Task: estimate the PET-OMAD-S+D3(BJ) (machine-learned potential) result for Al4N3F3 (C2) (+1% biaxial strain in the (001) plane).
Answer: V/N 9.7 Å3/atom

Task: estimate the PET-OMat-S (machine-learned potential) result for rhombohedral magnesium lanthanum tungsten oxide (MgLa2WO6) (R-3, no. 148) ((11-20) biaxial strain, ε = +1.2%).
Answer: V/N 13.1 Å3/atom

Task: estimate the MACE-MPA-0 (machine-learned potential) result for cristobalite-type boron orthophosphate (I-4, no. 82) (under uniaxial strain of +0.5% in the [100] direction).
Answer: V/N 11.1 Å3/atom
Experimentally, unstrained BPO4 (I-4) has a volume of 10.38 Å³/atom (diffraction).

Task: estimate the r2SCAN result for InCu3O2 (R-3m).
Answer: V/N 15.7 Å3/atom

Task: estimate the r2SCAN result for α-cristobalite silicon(IV) oxide.
Answer: V/N 14.3 Å3/atom
Measurements on it find a volume of 14.11 Å³/atom (10 K, diffraction).

Q: What does PBE give for orthorhombic scandium orthoniobate (Cmmm, no. 65)?
A: The V/N is 12.1 Å3/atom.

Q: What does PBEsol give for tetragonal Sr-Hf-Zn compound SrHfZn2 (P4/mmm, no. 123)?
A: The V/N is 21.2 Å3/atom.

Q: What does PBE give for orthorhombic ruthenium cobalt silicide (RuCo3Si8) (Cmmm, no. 65) (under an applied pressure of 5 GPa)?
A: The V/N is 13.0 Å3/atom.